Calculated properties

When Pb_In in ordered Sc0.5In0.5N in R-3m (-2% (0001) biaxial strain ({111} of the parent cubic lattice), 1 out of 7 replaced) is calculated with GGA-PBE (remark: doubtful), the net spin magnetic moment per cell is 0.129 Bohr magnetons and the largest local spin magnetic moment μ_spin is 0.020 Bohr magnetons. When theta-tantalum nitride in P-6m2 is calculated with GGA-PBEsol, the unit-cell edge length a is 2.926 Å, the lattice parameter c is 2.873 Å, the mass density is 15.19 g cm⁻³, the mean nearest-neighbor separation is 2.218 Å and the shortest interatomic distance is 2.218 Å. When TaN (P-6m2) is measured, a = 2.934, c = 2.883 Å (powder XRD refinement). When TaN (hexagonal) is measured, the density is 14.36 g/cm³ (X-ray density).